Calculated properties

Ca3Cd2As2S2 in R-3m | r2SCAN+rVV10 | bulk modulus: 59 GPa
(110) ordered Mg₀.₁₂₅Cd₀.₈₇₅Te₀.₀₆₂₅S₀.₉₃₇₅ surface in P4/mmm | r²SCAN | surface energy: 0.35 J/m²
LiAs₄S₆I in P3̄1m | HSE06+D3 | net magnetic moment: 0.00 μB per atom
(101̄2) NiCu₂Be₃ surface in P3̄m1, spin polarisation off | r²SCAN | work function: 5.11 eV
(001) Tc₃Co surface in Pmmn | r²SCAN | surface energy: 2.74 J/m²
Na3Pd4Sc3Te14 in R3m, (0001) surface | r2SCAN+rVV10 | surface energy: 0.17 J/m²
MgPt₂O₄(OH)₂ in P6₃/m | r²SCAN | shear modulus: 25 GPa | Young's modulus: 63 GPa
ScTiFe4Ge2 in P4/mmm | r²SCAN | volume: 14.0 Å³ per atom
Zr3Pd4P3 in Pnma | r²SCAN | density: 8.32 g/cm³ | energy above competing phases: -17 meV/atom | cohesive energy: 5.48 eV/atom | states at Fermi level: 0.47 per eV per atom
(201̄) ordered Sr₀.₂₅Ca₀.₇₅Lu₂O₄ surface in Pm | r²SCAN (remark: may be polar) | surface energy: 1.35 J/m²
Cs₈LiZn₁₀AsS₁₆ in P1 | r²SCAN | net magnetic moment: 0.00 μB per atom
Ir₄Zn₂Al₃ in I4/mmm | r²SCAN | theoretical band gap: 0.00 eV
Sc3Al in P63/mmc | r²SCAN | mean energy of a set of vacancies: 1.78 eV
γ′-V2O5 in Pnma | r2SCAN+U | volume: 13.8 Å³ per atom [measured: V2O5 (Pmmn): volume = 12.80 Å³/atom (292 K, diffraction)]
NaZn₆Mo₁₆TcO₅₆ in P1 | HSE | theoretical band gap: 2.56 eV
BiSc2ZrS2 in P-3m1, (01-12) surface | r²SCAN | surface energy: 0.50 J/m²
SrLaAlO₄ in Cmcm | r²SCAN | theoretical band gap: 3.58 eV
LiGaAl₂As₂Se₂ in P4̄m2 | r2SCAN+rVV10 | density: 4.01 g/cm³ | energy above competing phases: 16 meV/atom | cohesive energy: 3.83 eV/atom
Zn₂Al in Pmma | r²SCAN | formation energy: 0.04 eV per atom
(103) β-BaZn₂As₂ surface in I4/mmm | r2SCAN+rVV10 | ionization potential: 3.87 eV
SiOS in C2 | r2SCAN+rVV10 | net magnetic moment: 0.00 μB per atom
TcAl₆ in Cmcm, elements: metals | r²SCAN | energy of the cheapest swap of two unlike atoms: 1.76 eV
Na4Zr2Si3O12 in R-3c, element: Na | r²SCAN | binding energy of the loosest Na atom: 4.64 eV | voltage for the loosest Na atom: 4.64 V | volume that the loosest Na atom takes up: -0.9 Å³ | change of the cell's net moment with one Na atom removed: 0.93 μB | voltage at which the first Na leaves: 4.64 V
(115) Sr₁₂Ca₄BiAs₃Te₁₀ surface in Pm | r2SCAN+rVV10 | surface energy: 0.54 J/m²